First-principles data

According to PBEsol, NbScLi4N4 (P2/m) has a volume of 9.4 Å³ per atom.
At the PBE0 level, GaIn2Cu3Se6 (P-4m2) (+1% biaxial strain in the (001) plane) shows a calculated smallest direct gap of 1.351 eV.
According to r²SCAN, Ga3Al3N5As (Cm) has a density of states within about 0.4 eV of the Fermi level of 0.038 states/eV per atom.
At the LDA level, carbon (C) (Fd-3m) (remark: doubtful: it includes the strain energy of another functional's geometry) shows an energy relative to the R-3m structure of -10.17 meV/atom.
According to PBE, vacancy-ordered double perovskite Rb2SeBr6 has a density of 3.788 g/cm³, a mean distance to the nearest neighbour of 2.881 Å, a lattice constant a of 10.85 Å and a mean distance from the Rb site to its 12 nearest neighbours of 3.839 Å.
According to PBEsol, KCsTeCl6 (F-43m) (-1% uniaxial strain along [110]) (remark: doubtful) has a hole mass (harmonic mean over directions) of 2.232 m_e.
According to PET-OMAD-S (machine-learned potential), ordered Ga0.75Al0.25N (P3m1) (-0.8% uniaxial strain along [0001]) has a volume of 11.1 Å³ per atom.
In the lab, Sc3BSn (Pm-3m) shows a = 4.571 Å (diffraction). At the PBEsol level, Sc3BSn (Pm-3m) shows a density of 4.497 g/cm³, a mean distance to the nearest neighbour of 2.493 Å, a lattice constant a of 4.604 Å and a mean distance from the Sn site to its 12 nearest neighbours of 3.256 Å.
According to revPBE, MgBNi3 (Pm-3m) has a volume of 11.8 Å³ per atom.
According to revPBE, ordered Mg0.5Zn0.5O (R-3m) (remark: doubtful: it includes the strain energy of another functional's geometry) has an energy relative to the Cmmm (form 1) structure of 42.08 meV/atom.
According to PBE, ZrVN2 (P-6m2) has a lowest optical phonon at the zone centre (negative if imaginary) of 162.7 cm⁻¹.
According to PBE, Pb2TlCsF6 (R3) (-1% biaxial strain in the (0001) plane) has a strain normal to the (0001) plane of 1.517 %.
At the PBEsol level, ordered PtGe0.25Si0.75 (Pm) (+1% uniaxial strain along [010], other dimensions held) shows a density of states within about 0.2 eV of the Fermi level of 0.233 states/eV per atom, an energy relative to the unstrained cell of 1.126 meV/atom and a uniaxial stress, positive in tension of 2.409 GPa.
According to SevenNet-l3i5 (machine-learned potential), TaHfCSi (R3m) has a volume of 14.8 Å³ per atom.
According to PBEsol, Li8O3S (P-42m) has a hole mass (harmonic mean over directions) of 1.570 m_e.
At the SCAN level, K3Cl2Br (P-3m1) (-2% biaxial strain in the (0001) plane) shows a calculated band gap of 5.19 eV.